DFT results

## Ir11Ni (P-6m2)
PET-OMat-S (machine-learned potential) results
frequency of the lowest Γ-point optical mode (negative values denote imaginary frequencies): 23.58 cm^-1

## TiNiSi2 (Pmn2_1), +1.6% biaxial strain parallel to (001)
DFT-PBEsol results
electronic DOS in a window of about ±0.2 eV centered on the Fermi energy: 0.384 states/eV per atom
E_strain: 6.293 meV/atom
direction-averaged in-plane stress σ_ip (positive for tension): 5.002 GPa

## Hf3W3C5 (Cm), +1.5% biaxial strain in (001), no Poisson relaxation
PET-OMat-S (machine-learned potential) results
E_strain: 9.664 meV/atom
direction-averaged in-plane stress σ_ip (positive for tension): 8.254 GPa

## SnSi2 (Imma)
DFT-PBE results
electronic DOS in a window of about ±0.2 eV centered on the Fermi energy: 0.127 states/eV per atom

## In2GaAl3N6 (Cm)
DFT-PBEsol results
electron band mass: 0.19 mₑ

## InGaSSe (R3m)
PBE+D3(BJ) results
elastic stiffness c13: 12.16 GPa
elastic stiffness c33: 36.82 GPa
elastic stiffness c44: 11.01 GPa
Poisson's ratio ν_H in the Hill approximation: 0.249

## YVO3 (Imma), under uniaxial strain of +1% in the [010] direction
DFT-PBEsol results
length of lattice vector a: 5.352 Å
unit-cell edge length b: 7.759 Å
c-axis lattice parameter: 5.342 Å
ρ: 5.624 g/cm³
mean NN distance: 2.020 Å
shortest bond length from O to its first coordination sphere: 1.957 Å

## GaAlO3 (R-3)
HSE06@PBE results
calculated E_gap: 5.47 eV
observed: GaAlO3 (alloy, R-3c): band gap 6.45 eV (film, XPS energy-loss onset)

## InTaSe4 (P-6m2)
DFT (LDA) results
electronic DOS in a window of about ±0.2 eV centered on the Fermi energy: 0.829 states/eV per atom

## Bi2Se3 (Pnma), +1% biaxial strain in the (100) plane
PBE+D3(BJ) results
length of lattice vector a: 11.55 Å
unit-cell edge length b: 4.161 Å
c-axis lattice parameter: 11.54 Å
ρ: 7.837 g/cm³
mean NN distance: 2.811 Å
shortest bond length from Bi to its first coordination sphere: 2.754 Å
observed: Bi2Se3 (Pnma): a = 11.83, b = 4.09, c = 11.62 Å (diffraction, on the paper's own axes); unstrained Bi2Se3 (tetradymite, R-3m): density 7.51 g/cm³

## In2PAs (P-4m2)
MACE-MPA-0+D3(BJ) (machine-learned potential) results
V/N: 27.2 Å³/atom

## MoCrO6 (Amm2), -1.5% biaxial strain parallel to (001)
LAK results
electron band mass: 1.07 mₑ

## Li2CoGeO4 (P2/m)
rigid-ion Morse (force field) results
arithmetic mean of the Voigt and Reuss shear moduli: 68.96 GPa
isotropic Young's modulus in the Voigt–Reuss–Hill (VRH) scheme: 176.7 GPa
Poisson's ratio ν_H in the Hill approximation: 0.281
aggregate compressional wave velocity V_P: 6.827 km s⁻¹
polycrystalline transverse sound velocity: 3.768 km s⁻¹
Debye temperature Θ_D from the average sound velocity: 602.1 K

## TiWO5 (Pmn2_1)
MACE-MPA-0 (machine-learned potential) results
remark: without LO-TO splitting
top zone-centre optical mode: 880 cm^-1

## hexagonal diamond (C), +0.8% biaxial strain parallel to (0001)
RPBE results
directionally averaged hole effective mass (harmonic mean): 0.456 mₑ
E_strain: 2.795 meV/atom
direction-averaged in-plane stress σ_ip (positive for tension): 9.569 GPa
observed: C (diamond, Fd-3m): hole mass 1.1 m_e (single crystal, 1e+16 carriers per cm³, 300 K, type IIb, p-type, optical)

## half-Heusler LuAuSn
DFT-PBEsol results
electronic DOS in a window of about ±0.2 eV centered on the Fermi energy: 0.073 states/eV per atom
arithmetic mean of the Voigt and Reuss shear moduli: 47.05 GPa
isotropic Young's modulus in the Voigt–Reuss–Hill (VRH) scheme: 121.4 GPa
elastic stiffness c11: 147.7 GPa
elastic stiffness c12: 70.74 GPa
elastic stiffness c44: 53.79 GPa

## CaAl2Si2 (P-3m1)
DFT-PBEsol results
electronic DOS in a window of about ±0.2 eV centered on the Fermi energy: 0.147 states/eV per atom

## wurtzite CdTe (P63mc)
DFT (LDA) results
V/N: 33.6 Å³/atom
observed: CdTe (F-43m): volume 34.01 Å³/atom (diffraction)

## Ca2TiSnO6 (Amm2)
DFT-PBE results
V/N: 13.0 Å³/atom

## In4Ga2Sb3As3 (P-4m2), under uniaxial strain of +2% in the [110] direction
PET-OMAD-S (machine-learned potential) results
E_strain: 1.520 meV/atom
tension-positive uniaxial stress: 0.847 GPa

## HfVTi2O8 (Cmmm), under uniaxial strain of +1.6% in the [100] direction
DFT-PBEsol results
length of lattice vector a: 6.642 Å
unit-cell edge length b: 6.565 Å
c-axis lattice parameter: 5.939 Å
ρ: 5.811 g/cm³
mean NN distance: 1.942 Å
shortest bond length from O to its first coordination sphere: 1.908 Å

## MnFe2Ni9 (P4/mmm)
DFT-PBEsol results
length of lattice vector a: 3.496 Å
c-axis lattice parameter: 10.48 Å
ρ: 9.007 g/cm³
mean NN distance: 2.457 Å
shortest bond length from Mn to its first coordination sphere: 2.472 Å
first-shell Mn bond distance (max.): 2.494 Å

## FeCoB2 (I-4m2), -2.25% biaxial strain in (001), no Poisson relaxation
DFT (LDA) results
calculated E_gap: 0.00 eV

## Hf2Nb2CrN5 (I4/mmm), -1.2% biaxial strain parallel to (001)
PET-OMat-S (machine-learned potential) results
E_strain: 5.205 meV/atom
direction-averaged in-plane stress σ_ip (positive for tension): -6.458 GPa